Calculated properties

formula & symmetry & system & experiment & method & remark & result \\
\hline
rutile VO2 & P42/mnm & at 3 GPa & - & PBE+U & doubtful: it includes the strain energy of another functional's geometry & enthalpy relative to the anatase structure 0.690 meV/atom \\
GeZnO$_{2}$ & Cmmm & - & - & DFT (r2SCAN) & - & mean electron mass 0.33 m_e \\
In$_{2}$AlSb$_{3}$ & P3m1 & -2% uniaxial strain along [11-20] & - & DFT-LDA & - & computed band gap 0.2 eV \\
Fe3NiO4 & Pmmm & +2% biaxial strain in the (001) plane & - & DFT (PBEsol) & - & volume 9 Å³/atom \\
hcp Mg & P6$_{3}$/mmc & +1.5% uniaxial strain along [11-20] & unstrained Mg (P63/mmc): volume = 23.24 Å³/atom (diffraction) & MACE-MPA-0 (machine-learned potential) & - & volume 23 Å³/atom \\
CsSrI$_{3}$ & Pm$\bar{3}$m & - & - & DFT (PBE) & - & mean electron mass 0.34 m_e \\
CaPbTi$_{2}$O$_{6}$ & P4/mmm & - & - & DFT-LDA & doubtful: it includes the strain energy of another functional's geometry & energy of formation -3.1 eV/atom \\
YSe & Fm$\bar{3}$m & on the lattice of YS & - & DFT-LDA & - & density of states at the Fermi level 0.414 states/eV per atom; mean Fermi velocity 9.830 10⁵ m/s \\
WMoS$_{4}$ & - & ultrathin sheet, +1.5% uniaxial strain along a shortest lattice vector & - & DFT (PBE) & - & lattice constant a 3.234 Å; lattice constant b 5.499 Å; mean distance to the nearest neighbour 2.411 Å; height between the outermost atoms 3.121 Å; shortest distance from Mo to its first shell of neighbours 2.416 Å; longest distance from Mo to its first shell of neighbours 2.423 Å \\
YAlN$_{2}$ & P$\bar{6}$m2 & - & - & SevenNet-l3i5+D3(BJ) (machine-learned potential) & - & volume 14 Å³/atom \\
InGaTe2 & I222 & -4.5% biaxial strain in the (001) plane & - & PET-MAD-S 1.6 (machine-learned potential) & - & energy relative to the unstrained cell 19.88 meV/atom; mean in-plane stress, positive in tension -2.357 GPa \\
Cu$_{3}$In$_{2}$GaSe$_{6}$ & P$\bar{4}$m2 & -0.5% biaxial strain in the (001) plane & - & SevenNet-0 (machine-learned potential) & - & volume 24 Å³/atom \\
PdNiGeSi & Pm & - & - & DFT-LDA & - & density of states within about 0.2 eV of the Fermi level 0.256 states/eV per atom \\
MoSeO$_{6}$ & Pmn2$_{1}$ & - & - & DFT (PBE) & doubtful & density of states within about 0.4 eV of the Fermi level 0.177 states/eV per atom \\
T′-Pr$_{2}$CuO$_{4}$ & I4/mmm & - & ordered moment = 0.4 μB (for Cu, neutron scattering) & DFT (r2SCAN) & - & density of states within about 0.2 eV of the Fermi level 0.468 states/eV per atom; spin polarisation near the Fermi level 82.28 %; largest spin moment on one atom 1.713 μB \\
Ge2InGaTe5 & P3m1 & +1.5% biaxial strain in the (0001) plane & - & rev-vdW-DF2 & - & strain normal to the (0001) plane -1.825 % \\
Ti$_{2}$SiGeN$_{4}$O$_{2}$ & P1 & +1% biaxial strain in the (001) plane & - & DFT (PBEsol) & - & volume 15 Å³/atom \\
GeTiCSn & R3m & - & - & rev-vdW-DF2 & - & volume 19 Å³/atom \\
ZrSiC$_{2}$ & P3m1 & - & - & PET-OMat-S+D3(BJ) (machine-learned potential) & - & lowest optical phonon at the zone centre (negative if imaginary) -28.58 cm⁻¹ \\
Li$_{4}$Ag$_{2}$V$_{3}$F$_{18}$ & C2/m & - & - & PBE+U & - & energy of formation -2.8 eV/atom \\
Fe$_{2}$CoNi & P4/mmm & -0.75% uniaxial strain along [100] & - & DFT (PBE) & doubtful: it includes the strain energy of another functional's geometry & energy relative to the unstrained cell 1.868 meV/atom \\
ScInGa$_{2}$O$_{6}$ & R3 & -1% biaxial strain in the (0001) plane & - & DFT-LDA & - & lattice constant a 5.123 Å; lattice constant c 13.77 Å; density 6.292 g/cm³; mean distance to the nearest neighbour 1.946 Å; shortest distance from O to its first shell of neighbours 1.917 Å; longest distance from O to its first shell of neighbours 2.226 Å \\
AuInSn$_{2}$ & P$\bar{3}$m1 & - & - & PET-OMat-S (machine-learned potential) & - & bulk modulus 29 GPa \\
ZnMn$_{4}$O$_{8}$ & R$\bar{3}$m & - & - & SevenNet-l3i5 (machine-learned potential) & - & volume 12 Å³/atom \\